Calculated properties

Task: estimate the r2SCAN result for Mo6IrAl in P4/mmm.
Answer: mean atomic volume 15.2 Å^3/atom

Task: estimate the r²SCAN-L result for TaMo7 in Im-3m.
Answer: theoretical bandgap energy 0.00 eV

Q: What does PBEsol give for nickel(II) tungstate (NiWO₄) in P2/c (-3% biaxial strain in the (100) plane) (remark: not the ground state)?
A: The total magnetic moment per atom is 0.33 μB per atom.

In experiments on ZrO2 (P21/c), the volume is 11.72 Å³/atom (diffraction).
Task: estimate the rigid-ion Morse (force field) result for rutile-type zirconium oxide.
Answer: mean atomic volume 12.8 Å^3/atom

Q: What does LDA give for LiCaN in P4₂/mmc?
A: The theoretical bandgap energy is 1.15 eV.

Q: What does r2SCAN give for YScAl₂N₄ in R3m (-2.4% biaxial strain in the (10-10) plane, other dimensions held)?
A: The strain energy is 22.63 meV/atom and the average in-plane stress (σxx + σyy)/2 (tensile > 0) is -14.65 GPa.

Q: What does PBEsol give for dizirconium silicide (Zr₂Si) in P6₃/mmc?
A: The density of states within about 0.2 eV of the Fermi energy is 0.395 states/eV per atom, the direction-averaged Drude plasma frequency is 2.479 eV, the intraband plasma frequency ωp (E ∥ c) is 3.373 eV and the ρ0λ averaged over transport directions is 33.30 10⁻¹⁶ Ω m².

Q: What does r2SCAN give for Al₂GeTe in I4̄2d?
A: The heat of formation is -0.27 eV per atom.

Task: estimate the r2SCAN result for Li2LaAlTe4 in P2/m.
Answer: hole effective mass (harmonic mean over directions) 0.458 m0

Q: What does SevenNet-l3i5 (machine-learned potential) give for Ga₅B₂As₄Sb₃ in R3m?
A: The c44 is 19.34 GPa, the polycrystalline Poisson's ratio ν (Hill average) is 0.353, the empirical Vickers hardness estimate is 3.151 GPa, the polycrystalline longitudinal sound velocity is 4.138 km/s, the transverse acoustic velocity vT in polycrystalline form is 1.972 km/s and the Debye temperature from elastic wave velocities is 232.6 K.

Q: What does r2SCAN give for ordered LiNaSe₀.₅Te₀.₅ in P4mm?
A: The mean atomic volume is 24.2 Å^3/atom.

Task: estimate the SevenNet-l3i5 (machine-learned potential) result for PdInO₂ in P6₃/mmc.
Answer: mean atomic volume 14.7 Å^3/atom